Nb$_4$SiC$_2$ (10-11) surface (P6$_3$/mmc, No. 194)
functional: DFT-r2SCAN
surface energy γ: 2.31 J/m²

Bi$_{10}$Mo$_3$O$_{24}$ (C2, No. 5), $\mathrm{Cl_{O}}$ center
functional: the study of a defect in HSE06 (with r2SCAN's lattice and size correction)
E$_C$ − E$_D$ (HSE06): 1.55 eV
HSE06 defect acceptor level above the VBM: 3.03 eV
HSE06 trap depth of the deepest defect level, relative to the nearest band edge: 1.55 eV

CdSbP (Pna2$_1$, No. 33)
functional: r2SCAN+rVV10
net spin moment: 0.00 μB per atom

Pr$_2$GaSe (Cmcm, No. 63)
functional: DFT-r2SCAN
shear modulus of elasticity: 39 GPa
tensile modulus: 98 GPa

skutterudite CoP$_3$
functional: DFT-r2SCAN
formation energy per atom: -0.50 eV/atom
experiment: formation enthalpy -204.7 kJ/mol (298 K, relative to white phosphorus)

Cu$_2$ZnSiTeSe$_3$ (P1, No. 1)
functional: HSE06+D3
net spin moment: 0.00 μB per atom

Sc$_6$IrAg$_5$ (Cmmm, No. 65)
functional: DFT-r2SCAN
density ρ: 7.17 g/cm³
formation energy with respect to competing phases: 8 meV per atom
cohesive energy: 4.22 eV/atom
DOS(E$_F$): 0.68 per eV per atom

PrFeCo$_4$ (P-6m2, No. 187)
functional: DFT-r2SCAN
density ρ: 8.15 g/cm³
formation energy with respect to competing phases: 75 meV per atom
DOS(E$_F$): 0.67 per eV per atom

Cu3Ag4 (I4/mmm), (110) surface
functional: the study of adsorption in HSE06+D4 (starting from r2SCAN's structures)
ΔE$_{ads}$ of O (HSE06-D4): 1.12 eV

Mn5O8 (C2/m)
functional: r2SCAN+U
incompressibility: 157 GPa

MnFe2 (Cmcm)
functional: DFT-r2SCAN
formation energy per atom: 0.10 eV/atom

La$_2$YO$_3$ (P-3m1, No. 164)
functional: DFT-r2SCAN
elongation of the Wulff shape: 1
flatness of the minimum-surface-energy crystal shape: 1.049
relative area of the most exposed facet family in the Wulff construction: 57 %
average surface energy of the equilibrium crystal shape: 0.98 J/m²
formation energy at a particle size of 5 nm: -2.955 eV/atom
sphericity (Wulff construction): 0.92

YAg$_4$Ir$_3$(SO$_4$)$_8$ (C2/m, No. 12)
functional: DFT-HSE06
computed band gap: 3.54 eV

CrAl$_6$ (Cmcm, No. 63)
functional: DFT-r2SCAN
density ρ: 3.23 g/cm³
formation energy with respect to competing phases: 80 meV per atom
cohesive energy: 3.61 eV/atom
DOS(E$_F$): 0.40 per eV per atom

Hf$_3$In$_5$ (Cmmm, No. 65)
functional: a learned potential, on slabs that it relaxed and DFT didn't
mean surface energy γ of the equilibrium morphology (slabs relaxed by ML force field, not by DFT): 1.27 J/m²
surface area share of the dominant form in the equilibrium morphology (slabs relaxed by ML potential, not DFT): 71.9 %
flatness of the equilibrium crystal shape from slabs relaxed with a machine-learning potential rather than DFT: 1.02
elongation of the Wulff polyhedron based on surface slabs relaxed by a machine-learned force field instead of DFT: 1.05
sphericity of the equilibrium crystal shape from slabs relaxed with a machine-learning potential rather than DFT: 0.92

CuPtPSe$_2$ (Cmc2$_1$, No. 36)
functional: DFT-HSE06
computed band gap: 0.14 eV

Nb5Pt3O (P63/mcm)
functional: DFT-r2SCAN
net spin moment: 0.00 μB per atom

Dy$_5$Se$_4$ (R-3m, No. 166)
functional: r2SCAN+rVV10
density ρ: 8.44 g/cm³
formation energy with respect to competing phases: 26 meV per atom
DOS(E$_F$): 0.54 per eV per atom

Sc$_7$As$_2$Te$_2$ (Imm2, No. 44)
functional: r2SCAN+rVV10
elongation of the Wulff shape: 1.13
flatness of the minimum-surface-energy crystal shape: 1.1
relative area of the most exposed facet family in the Wulff construction: 19 %
average surface energy of the equilibrium crystal shape: 1.15 J/m²
formation energy at a particle size of 5 nm: -0.890 eV/atom
sphericity (Wulff construction): 0.95

Hf$_{15}$TcO$_{32}$ (P1, No. 1)
functional: DFT-r2SCAN
shear modulus of elasticity: 102 GPa
tensile modulus: 264 GPa

Cu3Nb2O8 (P-1), (001) surface
functional: DFT-r2SCAN
surface energy γ: 0.77 J/m²

MgCdSn$_2$P$_4$ (001) surface (I-4, No. 82)
functional: DFT-r2SCAN
surface energy γ: 0.80 J/m²

KHg (P-1, No. 2)
functional: DFT-r2SCAN
volume per atom: 37.4 Å^3/atom
experiment: volume 36.73 Å³/atom (diffraction)

LiTi$_2$Al$_3$ (P4/mmm, No. 123)
functional: DFT-r2SCAN
incompressibility: 77 GPa

Co$_3$AlSi$_5$ (C2/c, No. 15)
functional: DFT-r2SCAN
net spin moment: 0.00 μB per atom

Sc$_7$HfW$_{12}$O$_{48}$ (P1, No. 1)
functional: DFT-r2SCAN
density ρ: 4.57 g/cm³
cohesive energy: 6.69 eV/atom

RaAg$_2$S$_2$ (I4$_1$/amd, No. 141)
functional: DFT-r2SCAN
remark: with most of the surface rearranged
area fraction of {001} facets in the Wulff shape: 2 %

Pb5Bi2Se8 (P-3m1)
functional: r2SCAN+rVV10
incompressibility: 44 GPa

CdZn$_2$S$_3$ (Cmc2$_1$, No. 36)
functional: DFT-r2SCAN
density ρ: 4.40 g/cm³
formation energy with respect to competing phases: 5 meV per atom
cohesive energy: 3.07 eV/atom

perovskite CdSnO$_3$ (121) surface
functional: DFT-r2SCAN
surface energy γ: 1.37 J/m²

Pb$_5$Bi$_4$ (112) surface (C2/m, No. 12)
functional: r2SCAN+rVV10
surface energy γ: 0.43 J/m²

Y$_{16}$Co$_4$Al$_{48}$C (Imm2, No. 44), spin-paired calculation
functional: DFT-r2SCAN
formation energy per atom: -0.46 eV/atom